| compound | symmetry | system | functional | remark | result | experimental value |
|---|---|---|---|---|---|---|
| tetragonal In₅AsSb₄ | I4̄m2 | - | PBEsol | - | V/N 33 A^3/atom | - |
| B2 ruthenium aluminide | - | uniaxial strain ∥ [111]: -1.5% | PBEsol | - | lowest zone-center optical phonon frequency (negative if imaginary) 317.4 cm⁻¹; ρab (phonon-limited, 300 K) 6.551 μΩ-cm; e-ph resistivity at 300 K (I ∥ c) 6.335 μΩ-cm; electron-phonon interaction constant lambda 0.357; mean free path of electrons at 300 K 9.107 nm | unstrained RuAl (Pm-3m): resistivity = 14.3 μΩ cm (polycrystal, 300 K, van der Pauw) |
| orthorhombic AlGa₃AsSb₃ | Pmm2 | - | LDA | - | V/N 26 A^3/atom | - |
| hexagonal FrScS₂ | P6₃/mmc | cell parameters taken from FrScSe₂ | r²SCAN | without LO-TO splitting | highest-frequency Γ mode without LO–TO splitting 320 cm⁻¹ | - |
| orthorhombic Ta₂Pd₃ | Fmmm | - | vdW-DF2 | - | theoretical band-gap energy 0.0 eV | - |
| orthorhombic Ta₆AgAu₃ | Amm2 | - | SCAN+rVV10 | doubtful: it includes the strain energy of another functional's geometry | ΔHf -0.2 eV per atom | - |
| tetragonal Zn₂SnO₄ (zinc orthostannate) | I4₁/amd | at a pressure of 9 GPa | PBEsol | doubtful | mean high-frequency relative permittivity 5.467; long-wavelength refractive index n∞ averaged over polarisation directions 2.338 | Zn2SnO4 (Fd-3m): electronic permittivity = 4.13 (film, optical reflectance); Zn2SnO4 (Fd-3m) at ambient pressure: refractive index = 2 |
| LiHfIrGe | F-43m | - | PET-MAD-S 1.6+D3(BJ) (machine-learned potential) | - | ΔHf -0.7 eV per atom | - |
| VHfS3Se | P3m1 | - | LDA | - | electronic density of states near the Fermi level (within about 0.2 eV) 0.301 states/eV per atom; near-EF spin polarization 80.90 %; maximum atom-resolved spin moment 1.102 μ_B | - |
| rhombohedral BaCa | R3̄m | - | r²SCAN | - | ρλ figure of merit for basal-plane transport 27.17 10⁻¹⁶ Ω m²; product of resistivity and electron mean free path along the c direction 41.95 10⁻¹⁶ Ω m² | - |
| TiRhCuSi2 | I-4m2 | - | HSE12 | - | electronic density of states near the Fermi level (within about 0.2 eV) 0.284 states/eV per atom | - |
| tetragonal CsRb₂KS₂ | P4̄m2 | - | SCAN+rVV10 | - | me* 0.36 m₀ | - |